Simulation summary

MgSb2O6 (P42/mnm) was studied in r2SCAN, where its formation energy equals -2.03 eV atom⁻¹. In experiments on MgSb2O6 (P42/mnm), the formation enthalpy is -1733 kJ/mol (at 298 K, from the Gibbs energy and entropy). Within rev-vdW-DF2, W3MoSe6Te2 (No. 6) is found to have a formation energy of -0.45 eV atom⁻¹. Within LDA, WMo3Se2Te6 (Cm) (remark: doubtful: it includes the strain energy of another functional's geometry) is found to have a formation energy of -0.34 eV atom⁻¹. Na2TaNbO6 (P4mm) was studied in revPBE (remark: doubtful: it includes the strain energy of another functional's geometry), where its formation energy equals -2.44 eV atom⁻¹. Within PBE, Pb3C2Ge (P3m1) is found to have a formation energy of 1.13 eV atom⁻¹. Within PBEsol, rhombohedral AgBiSe2 is found to have a formation energy of -0.25 eV atom⁻¹. Measurements on AgBiSe2 (P-3m1) find a formation enthalpy of -94.1 kJ/mol (298 K, EMF). Within LDA, B2 TiRu is found to have a formation energy of -0.79 eV atom⁻¹. Experimentally, TiRu (Pm-3m) has a formation enthalpy of -154 kJ/mol (by calorimetry). B2NP (No. 12) was studied in rVV10, where its formation energy equals -0.29 eV atom⁻¹.